First-principles data

crystal  space group  theory  remark  result  lab value
Fe2BP3O12  P63/m  optB88-vdW  -  spin magnetic moment of Fe 3.75 μ_B  -
orthorhombic holmium orthoferrite  -  PBE+U  4f moments left out  spin magnetic moment of Fe 3.83 μ_B  ordered moment = 4.6 μB (for Fe, 43 K)
Bi2Fe4O9  Pbam  rev-vdW-DF2  -  spin magnetic moment of Fe 3.45 μ_B; spin magnetic moment of O 0.34 μ_B  ordered moment = 3.73 μB (single crystal, for Fe, 15 K, single-crystal neutron diffraction)
D03 Fe3Ga  -  BEEF-vdW  -  spin magnetic moment of Fe 2.50 μ_B  ordered moment = 1.7 μB (for Fe)
Fe2MnGa  Fm-3m  r²SCAN  -  spin magnetic moment of Fe 2.63 μ_B; spin magnetic moment of Mn 3.49 μ_B  -
barringerite (diiron phosphide)  -  revPBE  -  spin magnetic moment of Fe 2.25 μ_B  ordered moment = 1.7 μB (single crystal, for Fe, 77 K, polarized neutron diffraction at liquid-nitrogen temperature)
B20 iron germanide  -  BEEF-vdW  -  spin magnetic moment of Fe 1.30 μ_B  ordered moment = 1 μB (for Fe)
B2 iron monoaluminide  -  BLYP  -  spin magnetic moment of Fe 0.69 μ_B  ordered moment = 0 μB (for Fe)
cementite (iron carbide)  -  vdW-DF3-opt2  -  spin magnetic moment of Fe 1.79 μ_B  -
Fe2SiO4  Pnma  GGA-PBEsol  -  spin magnetic moment of Fe 3.37 μ_B  ordered moment = 3.83 μB (fayalite, for Fe, 35 K, M2 site, neutron diffraction)
ilmenite (ferrous titanate)  -  r²SCAN+rVV10  -  spin magnetic moment of Fe 3.50 μ_B  ordered moment = 4 μB (ilmenite, for Fe)
schreibersite (triiron phosphide)  -  revPBE  -  spin magnetic moment of Fe 2.31 μ_B  ordered moment = 2.12 μB (for Fe, neutron diffraction)
ferric selenite  P63/m  r²SCAN0  -  spin magnetic moment of Fe 4.06 μ_B  -
inverse spinel iron orthotitanate  Imma  revPBE  -  spin magnetic moment of Fe 3.29 μ_B  Fe2TiO4 (phase not stated): ordered moment = 4.2 μB (for Fe, 4.2 K)
strontium hexaferrite (SrFe12O19)  -  revPBE+D3  D3 may have made this false  spin magnetic moment of Fe 3.58 μ_B; spin magnetic moment of O 0.40 μ_B  -
kagome Fe3Sn2  R-3m  optB88-vdW  -  spin magnetic moment of Fe 2.13 μ_B  ordered moment = 2.02 μB (rhombohedral, for Fe, 4.2 K)